Simulation summary

Task: estimate the DFT (PBEsol) result for Ni$_2$CoSi$_6$ [Immm, orthorhombic] (under biaxial strain of -1% in the (001) plane).
Answer: volume 13 Å³ per atom

Q: What does DFT (PBEsol) give for MoHfN$_2$ [P$\bar{3}$m1, trigonal] (under biaxial strain of +2% in the (0001) plane)?
A: The density of states within about 0.2 eV of the Fermi level is 0.311 states/eV per atom and the mean Fermi velocity is 3.769 10⁵ m/s.

Q: What does DFT (r2SCAN) give for NiMoSi [F$\bar{4}$3m, cubic]?
A: The density of states within about 0.2 eV of the Fermi level is 0.466 states/eV per atom, the mean Fermi velocity is 1.907 10⁵ m/s, the spin polarisation near the Fermi level is 33.30 % and the largest spin moment on one atom is 1.402 μB.

Q: What does DFT (r2SCAN) give for InBNP [P3m1, trigonal]?
A: The formation energy is -0.2 eV per atom.

Task: estimate the DFT (PBEsol) result for Ba$_3$Si$_6$N$_4$O$_9$ [P3, trigonal] (under biaxial strain of -1.5% in the (0001) plane).
Answer: calculated smallest direct gap 4.735 eV

Q: What does DFT (PBEsol) give for Al$_3$GaIn$_2$N$_6$ [Cm, monoclinic] (under biaxial strain of -0.75% in the (001) plane)?
A: The volume is 12 Å³ per atom.

Task: estimate the PBE+D3(BJ) result for Al2PBr [Cm].
Answer: calculated band gap 0.0 eV

Task: estimate the DFT (PBE) result for FeSn2 [Fmmm] (-2% uniaxial strain along [001]).
Answer: volume 19 Å³ per atom
Measurements on unstrained FeSn2 (I4/mcm) find a volume of 18.97 Å³/atom (diffraction).

Q: What does DFT (PBE) give for PdNiGe2 [Pmn21] (+2.4% uniaxial strain along [010], other dimensions held)?
A: The density of states within about 0.2 eV of the Fermi level is 0.316 states/eV per atom.

Q: What does r2SCAN+rVV10 give for PbSnCe$_2$O$_6$ [R3, rhombohedral] (under biaxial strain of +3% in the (0001) plane)?
A: The calculated band gap is 1.5 eV.

Task: estimate the PET-MAD-S 1.6 (machine-learned potential) result for HgPbF$_3$ [R3c, rhombohedral].
Answer: volume 17 Å³ per atom

Task: estimate the DFT (PBE) result for WTaNbMo3 [Cmm2].
Answer: density of states within about 0.2 eV of the Fermi level 0.507 states/eV per atom

Q: What does DFT (r2SCAN) give for zirconium orthosilicate (ZrSiO$_4$) [F$\bar{4}$3m, cubic] (under biaxial strain of -1.5% in the (110) plane)?
A: The volume is 23 Å³ per atom.
Measurements on unstrained ZrSiO4 (I41/amd) find a volume of 10.99 Å³/atom (diffraction).

Q: What does SevenNet-l3i5 (machine-learned potential) give for ordered In$_2$Hf$_{0.5}$Zr$_{0.5}$SiO$_7$ [Cm, monoclinic]?
A: The lowest optical phonon at the zone centre (negative if imaginary) is 55.35 cm⁻¹.

Q: What does MACE-MPA-0 (machine-learned potential) give for ordered CuIn$_{0.5}$Ga$_{0.5}$O$_2$ [P$\bar{3}$m1, trigonal] (uniaxially strained by +2.4% along [1$\bar{1}$00]) (remark: without LO-TO splitting)?
A: The highest zone-center phonon frequency is 656 cm⁻¹.

Q: What does AM05 give for RuTiSr$_2$O$_6$ [P4/mmm, tetragonal] (at a pressure of 2 GPa) (remark: doubtful)?
A: The density of states within about 0.2 eV of the Fermi level is 0.365 states/eV per atom and the largest spin moment on one atom is 0.000 μB.

Task: estimate the DFT-LDA result for Pb$_2$ScKO$_6$ [Amm2, orthorhombic] (using the KScTi$_2$O$_6$ cell parameters).
Answer: mean electron effective mass 0.22 electron masses

Q: What does DFT (r2SCAN) give for MoV3O8 [Cm] (at 6 GPa)?
A: The density of states within about 0.4 eV of the Fermi level is 0.362 states/eV per atom.

Q: What does DFT (PBE) give for ZnPbH$_4$ [P4/mmm, tetragonal]?
A: The density of states within about 0.2 eV of the Fermi level is 0.156 states/eV per atom.

Task: estimate the r2SCAN+D3(BJ) result for tin tetrabromide (SnBr$_4$) [P2$_1$/c, monoclinic] (applied [010]–[001] shear of +2.25%) (remark: doubtful).
Answer: hole mass (harmonic mean over directions) 1.394 m_e

Task: estimate the DFT (PBEsol) result for tetragonal cesium superoxide (at a pressure of 2 GPa).
Answer: density of states within about 0.2 eV of the Fermi level 2.081 states/eV per atom and mean Fermi velocity 1.114 10⁵ m/s

Task: estimate the SevenNet-l3i5 (machine-learned potential) result for GaIn$_2$PAs$_2$ [P3m1, trigonal] (uniaxially strained by +3% along [0001]).
Answer: energy relative to the unstrained cell 6.284 meV/atom and uniaxial stress, positive in tension 2.523 GPa

Task: estimate the EAM (force field) result for tantalum metal (Ta) [Fm$\bar{3}$m, cubic].
Answer: energy relative to the P42/mnm structure 96.49 meV/atom

Q: What does MEAM (force field) give for Ni$_3$Co$_4$Mn [P$\bar{4}$m2, tetragonal] (under biaxial strain of +3% in the (100) plane)?
A: The volume is 11 Å³ per atom.

Task: estimate the MACE-MPA-0 (machine-learned potential) result for Ta2Ga [P63/mmc].
Answer: formation energy -0.1 eV per atom

Task: estimate the PBE0 result for cubic lithium sulphide.
Answer: calculated band gap 5.4 eV

Q: What does r2SCAN+D3(BJ)-ATM give for Hf$_2$ZrN$_4$ [Pm, monoclinic] (remark: doubtful: it includes the strain energy of another functional's geometry)?
A: The formation energy is -1.7 eV per atom.

Q: What does r2SCAN+rVV10 give for TiSiC$_2$ [P$\bar{4}$m2, tetragonal]?
A: The lowest optical phonon at the zone centre (negative if imaginary) is 277.8 cm⁻¹.

Task: estimate the DFT (r2SCAN) result for ordered In$_{0.75}$Ga$_{0.25}$Sb$_{0.25}$P$_{0.75}$ [R3m, rhombohedral] (under biaxial strain of -1.5% in the (0001) plane, other dimensions fixed).
Answer: lowest optical phonon at the zone centre (negative if imaginary) 56.19 cm⁻¹

Q: What does DFT (PBEsol) give for B1 potassium chloride (remark: without LO-TO splitting)?
A: The highest zone-center phonon frequency is 141 cm⁻¹.
Experimentally, KCl (Fm-3m) has a highest zone-centre phonon of 145.4 cm⁻¹.

Q: What does PET-MAD-S 1.6 (machine-learned potential) give for TaScP$_2$ [P$\bar{6}$m2, hexagonal] (ordered P$\bar{6}$m2 structure with 5% unlike-atom pairs)?
A: The elastic constant C44 is 107.0 GPa, the highest zone-centre vibration of the computed cell is 424.2 cm⁻¹ and the energy relative to the P-6m2 order with 30% unlike pairs is 39.68 meV/atom.

Q: What does DFT (r2SCAN) give for ordered Cd$_{0.2}$Zn$_{0.8}$S [R3m, rhombohedral]?
A: The lattice constant a is 3.865 Å, the lattice constant c is 47.90 Å, the density is 4.296 g/cm³ and the mean distance to the nearest neighbour is 2.348 Å.